Simulation summary

We ran HISS on a sheet of AsSBr (P21/m) (1 layer) and found that its calculated band gap Eg is 2.5 eV. In experiments on bulk AsSBr (phase not stated), the optical gap is 2.67 eV (absorption edge). When Hf3Pt2Ag3 (#189) is calculated with r²SCAN+rVV10 (remark: doubtful: it includes the strain energy of another functional's geometry), the formation energy is -0.6 eV/atom. We ran PET-MAD-S 1.6+D3(BJ) (machine-learned potential) on CaSnS2 (#123) and found that its C44 is 18.99 GPa, its Hill-averaged Poisson ratio is 0.277, its longitudinal wave velocity of the polycrystalline aggregate is 5.087 km s⁻¹, its transverse sound velocity vt of the polycrystalline aggregate is 2.825 km s⁻¹ and its elastic-constant Debye temperature TD is 326.3 K. When a neutral vacancy on the Ti sublattice (site 1 of 2) in Ti6C5F (#12) (36-atom cell, from the pure elements) is calculated with MACE-MPA-0 (machine-learned potential), the energy of formation is 6.0 eV. We ran HSE06 hybrid DFT on the (001) surface of CaMgS2 (Cmcm) (8.2 Å film) and found that its calculated direct band gap is 4.159 eV. When InSbTe3 (#62) is calculated with r²SCAN+rVV10+SOC, the electron band mass is 0.27 m_e. We ran r2SCAN meta-GGA on the (010) surface of Ca2Mg3Au2Ga (Cm) (8.7 Å film) (remark: doubtful) and found that its average DOS within approximately ±0.2 eV of the Fermi level is 0.563 states/eV per atom. When a substitutional Au impurity at the Ag site in HfZrAg (#129) (1 in 8) is calculated with BEEF-vdW (remark: doubtful: it includes the strain energy of another functional's geometry), the substitution energy is -0.6 eV. We ran PET-OMat-S (machine-learned potential) on a neutral vacancy on the Ge sublattice in GeSi5 (#186) (48-atom cell, Ge-rich) (remark: doubtful: the cells may differ in a second way, such as a distortion that only some of them made, so their differences needn't come from the stated change) and found that its energy of formation is 3.4 eV. We ran SG4 on a substitutional Cd impurity at the In site in ordered In0.5Ga0.5P0.25As0.75 (#35) (1 in 8) and found that its calculated HOMO-LUMO gap is 0.000 eV. When HfCoSi (#62) is calculated with r2SCAN meta-GGA, the cell volume per atom is 14 A^3/atom. We ran HISS on a (100)-oriented surface of BaH2TeO2F4 (#31) (4.1 Å film) and found that its calculated band gap Eg is 7.2 eV. As measured, bulk BaH2TeO2F4 (Pmn21) has an optical gap of 5.9 eV. We ran HSE06 hybrid DFT on the (11-20) surface of Y4C2Te (R-3m) (3.7 Å film) (remark: doubtful: it includes the strain energy of another functional's geometry) and found that its surface energy σ is 0.8 J m⁻². When a neutral Ni-on-Cr antisite defect in weberite Na2NiCrF7 (44-atom cell) is calculated with HSE06 hybrid DFT (remark: not the ground state), the calculated largest Eg near the Fermi energy is 4.606 eV, the calculated HOMO-LUMO gap is 0.000 eV, the total spin moment ms of the cell is 18 μ_B and the largest single-site spin moment (m_max) is 2.591 μ_B. We ran HSE06 hybrid DFT on a substitutional As impurity at the Se site (next to 2 Hg and 2 Zn) in ordered Cd0.2Hg0.4Zn0.4Se (#22) (1 in 15) and found that its calculated largest Eg near the Fermi energy is 0.746 eV and its calculated HOMO-LUMO gap is 0.000 eV. When neutral interstitial Cu in ordered CdSe0.5Te0.5 (#6) (24-atom cell, from the pure elements) is calculated with HSE06 hybrid DFT (remark: doubtful: it includes the strain energy of another functional's geometry), the energy of formation is 1.7 eV. When a substitutional Al impurity at the In site in antiperovskite Ni3InN (1 in 8) is calculated with GGA-PBEsol, the average DOS within approximately ±0.4 eV of the Fermi level is 0.439 states/eV per atom. When NbPtPd4 (#65) is calculated with SCAN+rVV10, the average DOS within approximately ±0.4 eV of the Fermi level is 0.672 states/eV per atom. When a (101)-oriented surface of CoPt (#141) (10.0 Å film) is calculated with GGA-PBEsol, the surface energy σ is 2.9 J m⁻². We ran SevenNet-0 (machine-learned potential) on MnFe6PtNi8 (#107) and found that its C44 is 70.03 GPa and its Hill-averaged Poisson ratio is 0.357. When WMo5N3 (P3m1) is calculated with r2SCAN meta-GGA, the average DOS within approximately ±0.4 eV of the Fermi level is 0.554 states/eV per atom. When Sr2NiH5 (#107) is calculated with GGA-PBEsol, the C33 is 103.6 GPa, the C44 is 26.50 GPa, the Hill-averaged Poisson ratio is 0.241, the longitudinal wave velocity of the polycrystalline aggregate is 4.634 km s⁻¹, the transverse sound velocity vt of the polycrystalline aggregate is 2.708 km s⁻¹ and the elastic-constant Debye temperature TD is 385.7 K. When ordered Ba0.5Ca0.5MoO4 (#82) is calculated with PET-OMAD-S (machine-learned potential), the transverse sound velocity vt of the polycrystalline aggregate is 2.469 km s⁻¹ and the elastic-constant Debye temperature TD is 336.5 K. When As substituting for Si in Hf3Si2 (P4/mbm) (1 in 12) is calculated with OFR2, the average DOS within approximately ±0.4 eV of the Fermi level is 0.638 states/eV per atom. We ran HSE06 hybrid DFT on a (110)-oriented film of TaNbSi (about 9 Å thick ({112} on the underlying tetragonal axes)) and found that its calculated band gap Eg is 0.0 eV. We ran HSE06 hybrid DFT on a substitutional In impurity at the Pb site in La3PbC (#166) (1 in 7) (remark: doubtful: it includes the strain energy of another functional's geometry) and found that its substitution energy is 0.4 eV. We ran HSE06 hybrid DFT on a (100)-oriented surface of Rb2PBr5 (#107) (7.7 Å film) and found that its calculated direct band gap is 3.819 eV. We ran MVS on AmI2 (americium diiodide) (#14) and found that its largest single-site spin moment (m_max) is 6.848 μ_B. We ran DFT-LDA on a (10-10)-oriented surface of Ti2Ge (#194) (11.6 Å film) (remark: doubtful: it includes the strain energy of another functional's geometry) and found that its surface energy σ is 2.4 J m⁻². When Ba3Ag8 (Immm) is calculated with GGA-PBEsol, the average DOS within approximately ±0.4 eV of the Fermi level is 0.387 states/eV per atom. When a substitutional Bi impurity at the Se site (site 1 of 4) in Ti2Sn3S6Se4 (#156) (1 in 12) is calculated with HSE06+D3(BJ), the calculated HOMO-LUMO gap is 0.000 eV. When Ru6Pt (#164) is calculated with PET-OMAD-S (machine-learned potential), the B0 is 311 GPa.